DFT results

| formula | space group | method | result | expt. |
|---|---|---|---|---|
| BiGa2Sb | R3m | DFT-PBE | ΔEf -0.07 eV per atom | - |
| Li2ErBiTe4 | R-3m | optB86b-vdW | volume per atom 28.4 Å^3/atom | - |
| ZrBe4N4 | P2/m | DFT-r2SCAN | mass density 3.84 g cm⁻³; cohesive energy per atom 5.66 eV per atom | - |
| Lu2CuSi3 | Fmmm | DFT-PBE | volume per atom 17.7 Å^3/atom | - |
| CrScC2 | Pmmn | DFT-r2SCAN | volume per atom 10.3 Å^3/atom | - |
| Lu4O4SeS | P2/c | DFT-PBE | ΔEf -3.06 eV per atom | - |
| AgKO2 | Cmcm | DFT-r2SCAN | mass density 3.98 g cm⁻³; E_hull (compound itself excluded from the hull) 6 meV atom⁻¹; cohesive energy per atom 3.13 eV per atom | - |
| Ba2ZnAs2 | Ibam | DFT-PBE | volume per atom 31.1 Å^3/atom | volume 30.14 Å³/atom (200 K, diffraction) |